Simulation summary

With r²SCAN, we obtain for sodium tungstate (Na2WO4) (Fd-3m) a compression modulus of 60 GPa.
With diffusion Monte Carlo on cohesion (with LDA's fixed nodes), we obtain for Mg2SrP2 (P-3m1) a cohesive energy E_coh from diffusion quantum Monte Carlo of 3.38 eV/atom.
Calculations on sulfur (S) (Pnnm) with r²SCAN+rVV10 yield a density of 2.09 g/cm^3, an energy above the convex hull of competing phases of 13 meV per atom and an atomisation energy per atom of 3.04 eV/atom. Experiment gives it a density of 2.02 g/cm³ (cyclododecasulfur (S12), orthorhombic, single crystal, X-ray). Experiment gives S (Fddd) a cohesive energy of 2.85 eV per atom (0 K).
With HSE06, we obtain for RbBaBr3 (R3c) a calculated band gap Eg of 5.69 eV.
Calculations on the (010) surface of YAlTe3 (Ama2) with r²SCAN+rVV10 yield an ionization potential of 5.72 eV.
Calculations on Tl2B2Se7 (C2/c) with derived from the Wannier-Mott model (on r²SCAN's masses and permittivity) and from G₀W₀@r²SCAN yield a S1 exciton binding energy normalized to the lowest direct G₀W₀ bandgap of 4.1 %.
Calculations on a (10-10)-oriented surface of PbZr2C MAX phase with r²SCAN yield a surface energy σ of 1.48 J/m^2.
Calculations on a (001)-oriented surface of TiBa2S4 (Pnma) with r²SCAN+rVV10 yield an ionization potential of 4.85 eV.
Calculations on a (011)-oriented surface of FeTaAs (Pnma) with r²SCAN yield a surface energy σ of 1.50 J/m^2.
Calculations on thallium gallium diselenide (TlGaSe2) (I4/mcm) with r²SCAN+rVV10 yield a density of 6.92 g/cm^3, an energy above the convex hull of competing phases of -83 meV per atom and an atomisation energy per atom of 3.36 eV/atom. When it is measured, the density is 6.72 g/cm³ (TlSe type, high-pressure form II, directly measured density).
With HSE06, we obtain for ZnMgO2 (Pna21) a formation energy from the elements of -2.13 eV/atom.
Calculations on a (01-18)-oriented surface of BiTl2SbTe4 (R-3m) with r²SCAN+rVV10 yield a surface energy σ of 0.31 J/m^2.
With r²SCAN+rVV10, we obtain for (HI)(I2) (P21/c) a formation energy from the elements of 0.03 eV/atom.
With r²SCAN+U, we obtain for AgWO4 (P-1) a magnetic moment of 0.00 μB/atom.
Calculations on ZrGeTe4 (Cmc21) with r²SCAN+rVV10 yield a V/N of 30.1 Å3/atom. Experiment gives it a volume of 29.04 Å³/atom (150 K, diffraction).
With r²SCAN, we obtain for IrCuBa2O6 (I4/m) a maximum atomic magnetic moment μ_max of 1.09 μ_B, a saturation magnetic polarisation Js of 0.00 T and a ferromagnetic stabilization energy relative to the lowest competing magnetic order of -17 meV per magnetic atom.
Calculations on Sr3Ga4O9 (P-1) with r²SCAN yield a density of 4.70 g/cm^3, an energy above the convex hull of competing phases of -9 meV per atom and an atomisation energy per atom of 5.19 eV/atom.
Calculations on Be2ZnTe3 (Cc) with HSE06, with r²SCAN's spin-orbit correction yield a calculated absorber band gap in the cell of 2.49 eV.
Calculations on FeCoB2 (Pmc21) with r²SCAN yield a shear elastic modulus of 155 GPa and a modulus of elasticity in tension of 392 GPa.
Calculations on a (331)-oriented surface of AgCu2Mn (Fm-3m) with r²SCAN yield a surface energy σ of 1.53 J/m^2.
With r²SCAN, we obtain for the (001) surface of chalcopyrite CdSnAs2 (I-42d) a surface energy σ of 0.62 J/m^2.
With r²SCAN, we obtain for chalcopyrite MgSiP2 (I-42d) a density of 2.28 g/cm^3, an energy above the convex hull of competing phases of -76 meV per atom and an atomisation energy per atom of 3.82 eV/atom. When MgSiP2 (I-42d) is measured, the density is 2.29 g/cm³ (chalcopyrite, from lattice constants).
With r²SCAN, we obtain for CdZrF6 (Fm-3m) a calculated band gap Eg of 6.84 eV.
With r²SCAN, we obtain for Nb5Ge3H (I4/mcm) (no spin) a V/N of 15.1 Å3/atom.
With diffusion Monte Carlo on cohesion (with LDA's fixed nodes, against r²SCAN), we obtain for ZnBe3Se4 (P-43m) a DMC correction to the cohesive energy of -0.18 eV/atom.
Calculations on ZrMoN2 (Pnma) with r²SCAN yield a density of 8.11 g/cm^3, an energy above the convex hull of competing phases of -34 meV per atom, an atomisation energy per atom of 6.51 eV/atom and a DOS at EF of 0.29 per eV per atom.
Calculations on xenotime-type scandium arsenate with diffusion Monte Carlo on cohesion (with LDA's fixed nodes, against r²SCAN) yield a DMC correction to the cohesive energy of 0.08 eV/atom.
With PBEsol+DMFT at 600 K with a fixed double counting, we obtain for Al17Co7Ti6 (Fm-3m) (double counting: fixed, bands: pbesol, kelvin: 600) a magnetic-ion character at the poorer band edge in DMFT, set to 0 if gapless or if a wide band determines the gap of 0.00 %.
With r²SCAN, we obtain for cubic niobium-tin (remark: the magnetic order is undecided) a magnetic moment of 0.13 μB/atom.
Calculations on lithium tetracyanoborate (LiBC4N4) (P-43m) with HSE06 yield a calculated band gap Eg of 8.10 eV.
Calculations on distrontium cerate (Sr2CeO4) (Pbam) with r²SCAN+U yield a magnetic moment of 0.00 μB/atom.
With r²SCAN, we obtain for a (210)-oriented surface of MgLi2Si (P-43m) a surface energy σ of 0.89 J/m^2.